With PET-OMat-S (machine-learned potential), we obtain for Hf4CN3 (Pm-3m) (at 7.5 GPa) a vL (polycrystal) of 6.035 km s⁻¹, a polycrystalline shear wave velocity of 3.485 km s⁻¹ and a θD from elastic constants of 509.6 K.
Calculations on wurtzite SiGe (P63mc) with PBEsol yield a vL (polycrystal) of 6.233 km s⁻¹, a polycrystalline shear wave velocity of 3.687 km s⁻¹ and a θD from elastic constants of 437.6 K.
Calculations on antifluorite PbMg2 with LDA yield a vL (polycrystal) of 3.765 km s⁻¹, a polycrystalline shear wave velocity of 2.189 km s⁻¹ and a θD from elastic constants of 243.9 K. As measured, it has a Debye temperature of 275 K (from elastic constants, from measured elastic constants).
Calculations on Co4CrTi (F-43m) with MACE-MPA-0 (machine-learned potential) yield a vL (polycrystal) of 6.116 km s⁻¹, a polycrystalline shear wave velocity of 3.168 km s⁻¹ and a θD from elastic constants of 458.0 K.
Calculations on rocksalt VN (Fm-3m) with GFN1-xTB (tight binding) yield a vL (polycrystal) of 5.838 km s⁻¹, a polycrystalline shear wave velocity of 2.681 km s⁻¹ and a θD from elastic constants of 443.7 K. In the lab, it shows a Debye temperature of 420 K (B1, calorimetric, computed per mole of metal atoms, not per mole of all atoms, low-temperature specific heat).
Calculations on MgZnSe2 (P3m1) with PBE yield a vL (polycrystal) of 4.308 km s⁻¹, a polycrystalline shear wave velocity of 2.182 km s⁻¹ and a θD from elastic constants of 248.1 K.
Calculations on MoHf3C4 (Pm-3m) with MACE-MPA-0 (machine-learned potential) yield a vL (polycrystal) of 7.072 km s⁻¹, a polycrystalline shear wave velocity of 4.202 km s⁻¹ and a θD from elastic constants of 605.8 K.
Calculations on Heusler AlFe2V with PBE yield a vL (polycrystal) of 7.705 km s⁻¹, a polycrystalline shear wave velocity of 4.509 km s⁻¹ and a θD from elastic constants of 657.9 K.
With MACE-MPA-0+D3(BJ) (machine-learned potential), we obtain for ZnSe (I-4m2) (on the lattice of MnSe) (remark: doubtful) a vL (polycrystal) of 3.835 km s⁻¹, a polycrystalline shear wave velocity of 2.270 km s⁻¹ and a θD from elastic constants of 255.1 K. In the lab, unstrained ZnSe (F-43m) shows a longitudinal speed of sound of 4.58 km/s, a transverse speed of sound of 2.46 km/s and a Debye temperature of 271.7 K (calorimetric, extrapolated to 0 K).
Calculations on t-ZrO2 with rigid-ion Morse (force field) (remark: doubtful) yield a vL (polycrystal) of 9.152 km s⁻¹, a polycrystalline shear wave velocity of 5.111 km s⁻¹ and a θD from elastic constants of 761.5 K. Experimentally, ZrO2 (phase not stated) has a longitudinal speed of sound of 7020 m/s (ceramic, sample density 5.70 g/cm3) and a transverse speed of sound of 3660 m/s, or 3.66 km/s (ceramic, sample density 5.70 g/cm3).
With PBE, we obtain for pyrite-type OsS2 a vL (polycrystal) of 6.396 km s⁻¹, a polycrystalline shear wave velocity of 3.866 km s⁻¹ and a θD from elastic constants of 514.5 K.
Calculations on Pd (Fm-3m) with EAM (force field) yield a vL (polycrystal) of 4.659 km s⁻¹, a polycrystalline shear wave velocity of 2.028 km s⁻¹ and a θD from elastic constants of 278.3 K. When it is measured, the longitudinal speed of sound is 4540 m/s, or 4.54 km/s (fcc, 293 K), the transverse speed of sound is 1.9 km/s (fcc) and the Debye temperature is 274 K (bulk value).
With PBEsol, we obtain for rocksalt GeS a vL (polycrystal) of 5.635 km s⁻¹, a polycrystalline shear wave velocity of 3.438 km s⁻¹ and a θD from elastic constants of 424.1 K.
Calculations on half-Heusler HfPtGe (F-43m) with PET-MAD-S 1.6 (machine-learned potential) yield a vL (polycrystal) of 4.187 km s⁻¹, a polycrystalline shear wave velocity of 2.049 km s⁻¹ and a θD from elastic constants of 256.3 K.
Calculations on Zn3Zr (Pm-3m) with PET-MAD-S 1.6 (machine-learned potential) yield a vL (polycrystal) of 4.934 km s⁻¹, a polycrystalline shear wave velocity of 2.756 km s⁻¹ and a θD from elastic constants of 359.6 K.
Calculations on L12 Ru3Nb (at 7.5 GPa) with PET-OMAD-S (machine-learned potential) yield a vL (polycrystal) of 6.374 km s⁻¹, a polycrystalline shear wave velocity of 3.318 km s⁻¹ and a θD from elastic constants of 459.7 K.
Calculations on cubic PbBaO3 (Pm-3m) with PET-OMat-S (machine-learned potential) yield a vL (polycrystal) of 4.817 km s⁻¹, a polycrystalline shear wave velocity of 2.803 km s⁻¹ and a θD from elastic constants of 363.8 K. Experiment gives PbBaO3 (phase not stated) a Debye temperature of 166 K (oxygen-deficient, n-type).
Calculations on Ti3Hg (Pm-3m) with PET-OMAD-S (machine-learned potential) yield a vL (polycrystal) of 4.446 km s⁻¹, a polycrystalline shear wave velocity of 2.041 km s⁻¹ and a θD from elastic constants of 266.7 K.
Calculations on purple plague (Al2Au) with PET-OMAD-S (machine-learned potential) yield a vL (polycrystal) of 4.414 km s⁻¹, a polycrystalline shear wave velocity of 2.171 km s⁻¹ and a θD from elastic constants of 276.7 K. Experimentally, it has a Debye temperature of 192 K (from 197Au recoil-free fraction, Mössbauer recoil-free fraction).
Calculations on L12 Pt3Pb (Pm-3m) with EAM (force field) yield a vL (polycrystal) of 2.648 km s⁻¹, a polycrystalline shear wave velocity of 0.636 km s⁻¹ and a θD from elastic constants of 81.35 K.
With LDA, we obtain for RuSe2 (Pa-3) a vL (polycrystal) of 6.005 km s⁻¹, a polycrystalline shear wave velocity of 3.520 km s⁻¹ and a θD from elastic constants of 446.8 K.
Calculations on AuIn5S8 (F-43m) with PBE yield a vL (polycrystal) of 4.154 km s⁻¹, a polycrystalline shear wave velocity of 1.916 km s⁻¹ and a θD from elastic constants of 222.8 K.
Calculations on ordered Zn0.25Cd0.75Se (P-43m) with Stillinger-Weber (force field) yield a vL (polycrystal) of 4.200 km s⁻¹, a polycrystalline shear wave velocity of 2.366 km s⁻¹ and a θD from elastic constants of 263.2 K.
Calculations on zincblende HgSe (F-43m) with LDA yield a vL (polycrystal) of 3.054 km s⁻¹, a polycrystalline shear wave velocity of 1.344 km s⁻¹ and a θD from elastic constants of 148.5 K. Measurements on it find a Debye temperature of 153 K (sphalerite, 0 K).
With PET-MAD-S 1.6 (machine-learned potential), we obtain for TiCaO3 (Pm-3m) (on the lattice of SrTiO3) a vL (polycrystal) of 8.759 km s⁻¹, a polycrystalline shear wave velocity of 5.162 km s⁻¹ and a θD from elastic constants of 745.6 K. In the lab, TiCaO3 (perovskite, Pnma) shows a transverse speed of sound of 5.07 km/s (isotropic aggregate). In the lab, unstrained TiCaO3 (Pnma) shows a Debye temperature of 750 K (calorimetric, from low-temperature heat capacity). In the lab, unstrained TiCaO3 (orthorhombic, Pnma) shows a longitudinal speed of sound of 8.84 km/s (polycrystal).
Calculations on NaCl-type LaS with CHGNet 0.3.0 (machine-learned potential) yield a vL (polycrystal) of 4.351 km s⁻¹, a polycrystalline shear wave velocity of 1.821 km s⁻¹ and a θD from elastic constants of 208.7 K. Experimentally, it has a Debye temperature of 276 K (NaCl type, calorimetric, from specific heat at helium temperatures).
Calculations on Al4ZnMgO8 (F-43m) with rigid-ion Morse (force field) yield a vL (polycrystal) of 8.945 km s⁻¹, a polycrystalline shear wave velocity of 4.502 km s⁻¹ and a θD from elastic constants of 713.2 K.
With PET-MAD-S 1.6+D3(BJ) (machine-learned potential), we obtain for AgVO3 (Fd-3m) a vL (polycrystal) of 5.885 km s⁻¹, a polycrystalline shear wave velocity of 2.487 km s⁻¹ and a θD from elastic constants of 367.4 K.
With PET-OMat-S (machine-learned potential), we obtain for NbNiSi (F-43m) a vL (polycrystal) of 6.286 km s⁻¹, a polycrystalline shear wave velocity of 2.983 km s⁻¹ and a θD from elastic constants of 403.1 K.
Calculations on zincblende TiC with GFN1-xTB (tight binding) yield a vL (polycrystal) of 7.583 km s⁻¹, a polycrystalline shear wave velocity of 3.160 km s⁻¹ and a θD from elastic constants of 465.3 K. In the lab, TiC (Fm-3m) shows a longitudinal speed of sound of 10.09 km/s (ceramic, 96% dense, pulse-echo ultrasonic), a transverse speed of sound of 6.1 km/s (ceramic, 96% dense, pulse-echo ultrasonic) and a Debye temperature of 923 K.
With PBEsol, we obtain for rock-salt ZnS (Fm-3m) a vL (polycrystal) of 5.763 km s⁻¹, a polycrystalline shear wave velocity of 3.187 km s⁻¹ and a θD from elastic constants of 421.4 K. In experiments on ZnS (F-43m), the transverse speed of sound is 2.78 km/s (from the shear modulus and density). In experiments on ZnS (sphalerite, F-43m), the longitudinal speed of sound is 5.38 km/s (isotropic polycrystal average). In experiments on ZnS (zincblende, F-43m), the Debye temperature is 339 K (calorimetric, low-temperature limit).
With PET-MAD-S 1.6 (machine-learned potential), we obtain for Zn4WO7 (F-43m) a vL (polycrystal) of 5.812 km s⁻¹, a polycrystalline shear wave velocity of 2.444 km s⁻¹ and a θD from elastic constants of 350.6 K.